Computed values

At the DFT-r2SCAN level, KWO3 [Pn-3] shows a modulus of elasticity in shear of 61 GPa and a modulus of elasticity of 154 GPa. According to DFT-r2SCAN, Ca1 Pt1 [P6_3/mmc, hexagonal] has a formation energy per atom of -1.0 eV atom⁻¹. According to DFT-r2SCAN, Be1 Nb4 Ni1 Si2 Ta4 [P4, tetragonal] has an incompressibility of 207 GPa. According to DFT-r2SCAN, the (10-13) surface of Co2OsAl3 [P-3m1] has a specific surface energy of 2.6 J m-2. At the r2SCAN+rVV10 level, the (11-23) surface of B4 Bi3 Br5 [R3, rhombohedral] (remark: may be polar) shows a specific surface energy of 0.2 J m-2. At the r2SCAN+rVV10 level, Cs5 N8 O8 Sc12 [P2/m, monoclinic] shows a mean atomic volume of 22 Å3/atom. At the DFT-r2SCAN level, Ba1 Cl2 O1 Sr1 [C2/m, monoclinic] shows a formation energy per atom of -2.9 eV atom⁻¹. According to r2SCAN+rVV10, the (102) surface of Au1 I3 Ra2 [P2_1/m, monoclinic] (remark: perhaps lowered by a distortion) has a specific surface energy of 0.4 J m-2. According to DFT-r2SCAN, F4 Li2 Zn1 [Cmmm, orthorhombic] has a mean atomic volume of 10 Å3/atom. At the DFT-r2SCAN level, Be1 Fe1 [P4/mmm, tetragonal] shows a mean atomic volume of 10 Å3/atom. According to DFT-HSE06, Ca3 Se4 Sn1 [Cmmm, orthorhombic] has a theoretical smallest direct gap of 2.42 eV, a ρ_calc of 4.31 g/cm³ and an energy relative to the most stable decomposition products of 36 meV atom⁻¹. At the r2SCAN+rVV10 level, RbMgBi [P4/nmm] shows a formation energy per atom of -0.6 eV atom⁻¹. According to DFT-r2SCAN, Al1 Ga2 Ru2 [I4/mmm, tetragonal] has a formation energy per atom of -0.5 eV atom⁻¹. At the DFT-r2SCAN level, Nb2 O5 [Pnma, orthorhombic] shows a mean atomic volume of 18 Å3/atom. Experimentally, Nb2 O5 (C2/c) has a volume of 11.91 Å³/atom (diffraction). According to DFT-r2SCAN, O6 Pb2 Sb1 Y1 [C2, monoclinic] has a formation energy per atom of -2.1 eV atom⁻¹. At the HSEsol level, Ag15 Ba16 H1 P1 Sb15 [Amm2, orthorhombic] shows a theoretical VBM–CBM gap of 0.5 eV. According to DFT-r2SCAN, C2 O6 Pb1 [P2_1/c, monoclinic] has a mean atomic volume of 12 Å3/atom. At the DFT-r2SCAN level, the (10-110) surface of C3 N2 Zr5 [R-3m, rhombohedral] (remark: on (1 0 −1 10), N next to Zr, H to C) shows a r²SCAN co-adsorption energy of adjacent NH3 fragments of -0.69 eV. According to DFT-r2SCAN, CsPt5SnTe2 [Cmmm] has a theoretical VBM–CBM gap of 0.0 eV. At the DFT-r2SCAN level, the (101) surface of Ag1 Ba4 Ge1 Hg1 Sb1 [P4/mmm, tetragonal] shows a specific surface energy of 0.5 J m-2. At the DFT-r2SCAN level, Li6CdGe3Te2Se4S4 [C2] shows a mean atomic volume of 24 Å3/atom. At the DFT-HSE06 level, Mn1 O5 Sn2 [Cmcm, orthorhombic] shows a mean atomic volume of 13 Å3/atom. At the r2SCANh level, Al7 Cu1 P8 S8 Sn1 Zn7 [R3m, rhombohedral] shows a net magnetic moment μ of 0.0 μ_B/atom. According to DFT-r2SCAN, Ga1 In1 Li2 Mg12 S16 [P4/mmm, tetragonal] has a formation energy per atom of -1.5 eV atom⁻¹.